DFT results

Q: What does DFT (PBEsol) give for Sc4RuZnGa2 in R-3m, rhombohedral ([0001] axis strained uniaxially by -0.75%)?
A: The calculated band gap is 0.00 eV.

Task: estimate the DFT (PBEsol) result for Ti2CuAl in Cmmm, orthorhombic (+3.6% [100] uniaxial strain, lateral dimensions fixed).
Answer: calculated band gap 0.00 eV

Q: What does GW (G0W0@PBE) give for zincblende boron nitride (P = 1.5 GPa)?
A: The calculated band gap is 6.06 eV.
Measurements on BN (cubic, F-43m) at ambient pressure find a band gap of 6.4 eV.

Q: What does HSE06@PBE give for Ga5AlN6 in R3 (+1% uniaxial strain along [0001])?
A: The calculated band gap is 3.47 eV.

Q: What does TPSS give for Cd4SeTe3 in R3m, rhombohedral?
A: The calculated band gap is 0.60 eV.

Task: estimate the GW (G0W0@LDA) result for cuprite-structure silver(I) oxide.
Answer: calculated band gap 1.09 eV
In the lab, it shows a band gap of 1.2 eV.

Task: estimate the HSE06@PBE result for SnGeO4 in Cmmm, orthorhombic ([100] axis strained uniaxially by +4.5%).
Answer: calculated band gap 2.45 eV

Q: What does LDA+SOC give for TiWN2 in P-6m2, hexagonal (P = 4 GPa)?
A: The calculated band gap is 0.00 eV.

Task: estimate the GLLB-SC result for W2S3Te in P3m1, trigonal ([1-100] axis strained uniaxially by -2.4%).
Answer: calculated band gap 0.99 eV

Task: estimate the r2SCAN0 result for Al4AsN3 in P-43m, cubic (remark: doubtful: the k-mesh, or the interpolation on it, may be too coarse).
Answer: calculated band gap 0.56 eV

Task: estimate the DFT-LDA result for Hf5Nb3C8 in P4/mmm (-0.75% biaxial strain in the (100) plane).
Answer: calculated band gap 0.00 eV

Q: What does DFT (PBEsol) give for Ta7CrN8 in P-3m1?
A: The calculated band gap is 0.00 eV.

Task: estimate the B3LYP result for SnSSe in P2/m (+3% uniaxial strain along [001]).
Answer: calculated band gap 1.63 eV
Measurements on SnSSe (alloy, P-3m1) find a band gap of 1.59 eV (nanostructure, diffuse reflectance).

Q: What does GLLB-SC give for an ultrathin sheet of Ge2SbAlS5?
A: The calculated band gap is 0.97 eV.

Task: estimate the HSE06@PBE result for Na4TeO5 in P-1 (+3.6% biaxial strain in the (001) plane).
Answer: calculated band gap 3.67 eV

Q: What does DFT (PBEsol) give for PdNi2 in P63/mmc, hexagonal (P = 7.5 GPa)?
A: The calculated band gap is 0.00 eV.

Q: What does HSE06 hybrid DFT give for zincblende boron phosphide in F-43m, cubic?
A: The calculated band gap is 2.03 eV.
As measured, it has a band gap of 2.2 eV (powder, optical spectroscopy).

Task: estimate the DFT (PBE) result for an ultrathin sheet of antimony(III) telluride.
Answer: calculated band gap 0.77 eV

Q: What does rSCAN give for TiWO5 in Pmn21, orthorhombic?
A: The calculated band gap is 1.19 eV.

Task: estimate the RPBE result for AgAl5S8 in F-43m, cubic.
Answer: calculated band gap 1.14 eV

Task: estimate the HSE06@PBE result for an ultrathin sheet of hafnium nitride iodide.
Answer: calculated band gap 1.92 eV

Task: estimate the DFT (PBEsol) result for Sc5InN6 in C2/m.
Answer: calculated band gap 0.60 eV

Q: What does DFT (PBE) give for WIn2B2 in Imm2 (+3.38% shear strain between [100] and [010])?
A: The calculated band gap is 0.00 eV.

Q: What does DFT (PBEsol) give for Cd6S5Se in P3m1 (+0.8% biaxial strain in the (10-10) plane)?
A: The calculated band gap is 0.65 eV.